[GGA-PBE] PbTiO3 [R32], on the lattice of PbSnO3 (remark: without LO-TO splitting): top zone-centre optical mode = 605 cm⁻¹ [experiment: unstrained PbTiO3 (tetragonal, P4mm): highest zone-centre phonon = 794 cm⁻¹ (single crystal, A1(LO3) mode, Raman)]
[LDA+U] Eu3In2O5F2 [I4/mmm]: net magnetic moment μ = 1.75 μB per atom
[GGA-PBE] Y2MnCoO6 [P-6m2], (11-20) biaxial strain, ε = +2% (remark: not the ground state): net magnetic moment μ = 0.57 μB per atom
[GGA-PBE] GeSb2Se2Te2, 2D form, -0.75% equibiaxial in-plane strain (remark: doubtful): effective mass of electrons = 0.14 mₑ
[GGA-PBEsol] In2PAs [Ama2]: formation energy = -0.19 eV per atom
[GGA-PBEsol] PbGe2SeTe2 [P3m1]: average volume per atom = 26.9 Å3/atom
[MACE-MPA-0 (machine-learned potential)] Ba2AlTaO6 [Fm-3m], starting from the Fm-3m structure: K0 = 160 GPa
[GGA-PBE] SiO2 [I41/amd], -1.6% [100] uniaxial strain: lattice parameter c = 8.585 Å, D_calc = 3.793 g cm⁻³, mean nearest-neighbour distance = 1.772 Å, min. Si–1NN distance = 1.771 Å, longest Si–neighbour distance in the first coordination sphere = 1.803 Å, mean transverse normal strain = 0.409 % [experiment: unstrained SiO2 (amorphous, fused quartz): density = 2200 kg/m³ (298 K)]
[vdW-DF-cx] MgZn2O3 [Cm], (001) biaxial strain, ε = +1.5%: theoretical band gap = 1.61 eV [experiment: MgZn2O3 (alloy, P63mc): band gap = 3.99 eV (film, optical transmission)]
[MEAM (force field)] MnFe7 [Cmmm]: average volume per atom = 11.8 Å3/atom
[LDA] In2AlAsSb2 [P3m1], at 6 GPa: average volume per atom = 27.0 Å3/atom
[PET-OMAD-S (machine-learned potential)] NiAl [R-3m], started as C2/m: Hill shear modulus = 60.70 GPa, polycrystalline Young's modulus (Hill) = 158.7 GPa, stiffness matrix element C11 = 218.1 GPa, stiffness matrix element C12 = 95.43 GPa, stiffness matrix element C13 = 71.03 GPa, stiffness matrix element C33 = 334.6 GPa [experiment: NiAl (Pm-3m): shear modulus = 71.5 GPa (polycrystal, 295 K); NiAl (B2, Pm-3m): Young's modulus = 184 GPa (298 K)]
[r²SCAN] Hf2ZrTiO8 [P-42m], (001) biaxial strain, ε = +1.2%: perpendicular strain ε⊥ along the (001) normal = -0.857 %
[r²SCAN] In6P2As3Sb [P3m1], (0001) biaxial strain, ε = +1%: average volume per atom = 23.3 Å3/atom
[r2SCAN+D3(BJ)] AlPS4 [I222], (001) biaxial strain, ε = +2.4%: cell parameter a = 5.745 Å, length of lattice vector b = 5.768 Å, lattice parameter c = 8.908 Å, D_calc = 2.095 g cm⁻³, mean nearest-neighbour distance = 2.090 Å, min. S–1NN distance = 2.055 Å
[MACE-MPA-0 (machine-learned potential)] Li2AgAl3O6 [C2/m]: average volume per atom = 9.5 Å3/atom
[GGA-PBE] TaN [P63/mmc]: lowest optical phonon frequency at Γ (imaginary shown as negative) = 112.5 cm⁻¹
[HSE06@PBE] PbGeSi4N8 [R3m]: theoretical smallest direct gap = 2.393 eV
[GW (G0W0@PBE)] hexagonal ZnSe: theoretical band gap = 2.42 eV [experiment: band gap = 2.83 eV (wurtzite)]
[GGA-PBE] CuO [P42/mmc]: D(E) averaged from about 0.2 eV below to about 0.2 eV above EF = 0.563 states/eV per atom, mean carrier speed at the Fermi energy = 2.926 10⁵ m/s
[PBE+D3(BJ)] Sb4S3Te3 [Cm]: average volume per atom = 27.7 Å3/atom
[GGA-PBE] VMoCo2Si2 [P-4m2], external pressure of 3 GPa: cell parameter a = 3.857 Å, lattice parameter c = 5.461 Å, D_calc = 6.561 g cm⁻³, mean nearest-neighbour distance = 2.359 Å, min. V–1NN distance = 2.351 Å, longest V–neighbour distance in the first coordination sphere = 2.351 Å
[LDA] MnVN2Br2 [P-6m2], +1.5% biaxial strain in the (0001) plane, other dimensions held: theoretical band gap = 0.00 eV
[rev-vdW-DF2] PbReS2Se2 [P3m1], at 6 GPa: D(E) averaged from about 0.2 eV below to about 0.2 eV above EF = 0.880 states/eV per atom